First-principles data

compound	space group	case	functional	result	expt.
Ag2BeSnS4	I-42m	-	r²SCAN	compression modulus 66 GPa	-
NiAs-type MgS	P63/mmc	-	r2SCAN+rVV10	compression modulus 81 GPa	MgS (Fm-3m): bulk modulus 78.9 GPa (powder, high-pressure equation of state)
K₂HgSnTe₄	I4̄2m	-	HSE06 with spin-orbit coupling	overall weight of one spin axis in the CB-edge spin texture with the HSE06 hybrid functional 50 %; direct–fundamental bandgap difference ΔEg in HSE06 with SOC 0.37 eV; valley splitting at the valence band maximum (HSE06) 0.000 meV	-
zinc sulfide	P4₂/mnm	-	r²SCAN	V/N 21 Å^3/atom	ZnS (P63mc): volume 19.81 Å³/atom (diffraction)
ErCo₂B₂	I4/mmm	double counting: fixed, bands: r2scan, kelvin: 600, wavelength: 5000	r2SCAN+DMFT at 600 K with a fixed double counting, paramagnetic, from the conductivity under 0.5 eV	DMFT plasma energy from the partial conductivity sum rule with a cutoff of 0.5 eV 4.40 eV	-
Zn₃Al₂Si₇Se₄	P4̄m2	-	HSE	smallest HSE06 direct gap between the first and second conduction bands near the band edge (up to 5 eV) 0.05 eV	-
Tl2Pt3Sb2O12	C2/m	temperature: 300	Boltzmann equation in r2SCAN+rVV10	Tr(κL)/3 at room temperature from DFT (r2SCAN) and the Boltzmann transport equation 34.43 W/m-K; κ_lat along the lowest-conductivity axis (T = 300 K, BTE, r²SCAN) 0.40 W/m-K; r2SCAN+rVV10 anisotropy ratio (max/min) of the lattice thermal conductivity at room temperature 141.0; mean relative phonon linewidth at room temperature (dispersion-corrected r2SCAN) 1.0 %; fraction of the phonon thermal conductivity carried by interband tunneling at room temperature (r2SCAN BTE) 3.00 %	-
ScAl7As	P4/nmm	no spin	r²SCAN	formation enthalpy -0.3 eV per atom	-